trigonal HfZrS4 [P-3m1], (0001) in-plane biaxial strain of +0.75% by r2SCAN+D3(BJ) -> volume 23 Å³/atom
MgAgAs-type LuNiSb by PET-OMat-S (machine-learned potential) -> volume 20 Å³/atom [measured: volume = 20.04 Å³/atom (diffraction)]
monoclinic RbKS5 [Cm], under an applied pressure of 1.5 GPa by r2SCAN+SOC -> volume 27 Å³/atom
MgYAlSn2 [P3m1] by vdW-DF3-opt1 -> volume 26 Å³/atom